Calculated properties

monoclinic Pb3SnF4Br4 (Cm), -0.8% [010] uniaxial strain by hybrid DFT (HSE06) => calculated Eg 3.33 eV
hexagonal magnesium beryllium selenide MgBe3Se4 (P63mc) by hybrid DFT (HSE06) => calculated Eg 4.16 eV
CsRbGe2F6 (Pm) by PBE0-1/3+SOC => calculated Eg 6.28 eV
BaLa2O2 (I4/mmm), on the lattice of BaY2O2 by DFT (r2SCAN) => calculated Eg 0.00 eV
hexagonal tantalum niobium nitride Ta3NbN4 (P-6m2) by PBEsol+DMFT => calculated Eg 0.00 eV
Al2CO (P-4m2), +2% biaxial strain in the (001) plane, other dimensions held by hybrid DFT (HSE06) => calculated Eg 2.10 eV
monoclinic intermetallic La2ZnIn3 (Cm) by AM05 => calculated Eg 0.00 eV
trigonal LaH2I (P-3m1), [11-20]–[0001] shear strain: +3.6% by DD-r²SCANH => calculated Eg 3.67 eV
PtAu2 (P-3m1) by PBEsol+SOC => calculated Eg 0.00 eV
TaNbWRu3 (Pm) by DFT (r2SCAN) => calculated Eg 0.00 eV
cubic intermetallic MgZnAg2 (Fm-3m) by hybrid DFT (HSE06) => calculated Eg 0.00 eV
orthorhombic intermetallic TiNbRu3Ga (Amm2), -3% [001] uniaxial strain by vdW-DF2 => calculated Eg 0.00 eV
TaSi2 (Fddd) by hybrid DFT (HSE06) => calculated Eg 0.00 eV [experiment: TaSi2 (P6422): band gap 0 eV (a metal, no gap)]
RbCd4P2As (P4/mmm), on the lattice of RbMg4P2As by MS1 => calculated Eg 0.64 eV
TaPd6Al (P4/mmm) by r²SCAN+D3(BJ) => calculated Eg 0.00 eV
BaO2 (C2/m) by DFT (PBEsol) => calculated Eg 2.07 eV
Sr2CaPbTe4 (P2/m) by DD-RSH-CAM => calculated Eg 2.84 eV
tetragonal Hg2CuBS4 (I-4), +1.5% [100] uniaxial strain by r²SCAN+SOC => calculated Eg 0.37 eV
rhombohedral lithium hydride (R3m) by M06-2X => calculated Eg 6.58 eV
tetragonal yttrium ruthenium copper carbide YRu2Cu2C (P4/mmm) by hybrid DFT (HSE06) => calculated Eg 0.00 eV
Cs2TeCl4I2 (I4/mmm), at 3 GPa by DD-RSH-CAM => calculated Eg 2.48 eV
Cd8SeTe7 (P-4m2) by HSE12 => calculated Eg 1.72 eV
tetragonal intermetallic K2CaCdBi2 (P-4m2) by DFT (LDA) (remark: doubtful: the gap is so narrow that the bands may be crossed or inverted) => calculated Eg 0.07 eV
Cd5S3Se2 (I-4m2), -1% uniaxial strain along [001] by hybrid DFT (HSE06) => calculated Eg 1.76 eV
tetragonal beryllium mercury zinc sulfide Be2Hg2ZnS5 (I-4m2), -1.2% [110] uniaxial strain by DD-PBE0 => calculated Eg 2.02 eV
Heusler AlNi2V by SCAN+rVV10 => calculated Eg 0.00 eV [experiment: band gap 0 eV (Heusler, a metal, no gap)]
NiAs-type IrSb by LAK => calculated Eg 0.00 eV
Zn3Be3Se5Te (P3m1) by evGW@r²SCAN => calculated Eg 3.49 eV
SiC (Cmmm), at 9 GPa by HSEsol => calculated Eg 0.00 eV [experiment: SiC (4H, P63mc) at ambient pressure: band gap 3.2 eV (298 K)]
tetragonal intermetallic Ti5MoCo4 (P4/mmm), biaxially strained by +1.5% in the (110) plane, cell otherwise fixed by hybrid DFT (HSE06) => calculated Eg 0.00 eV
hexagonal ScSH (P-6m2) by MN15 => calculated Eg 3.39 eV
hexagonal intermetallic CaMg3 (P63/mmc) by DFT (r2SCAN) => calculated Eg 0.00 eV